## rock salt NaBr in No. 225, at 2 GPa
PBE+D4 results
harmonic mean of the directional hole effective masses: 0.920 mₑ

## CaMg₂Sb₂ in No. 164
DFT (LDA) results
theoretical lowest direct band-gap energy E_dir: 1.323 eV

## chalcopyrite CuAlSe₂
DFT-PBEsol results
remark: without LO-TO splitting
ω_max(Γ): 360 cm⁻¹

## In₃AlN₄ in No. 156
GFN1-xTB (tight binding) results
volume per atom: 16.1 Å³/atom

## Hf3MoN4 in P-6m2
DFT-PBE results
volume per atom: 11.3 Å³/atom

## CuAu-I GaAlAs₂, +0.8% uniaxial strain along [001]
DFT-r2SCAN results
volume per atom: 22.9 Å³/atom

## B2PSb in P-4m2, at 8 GPa
PET-OMat-S (machine-learned potential) results
volume per atom: 14.0 Å³/atom

## wurtzite InAs in No. 186
DFT-HSE06 results
theoretical lowest direct band-gap energy E_dir: 0.501 eV
lab value: InAs (wurtzite, P63mc): band gap 0.44 eV (nanostructure, 300 K, polarized photocurrent spectroscopy)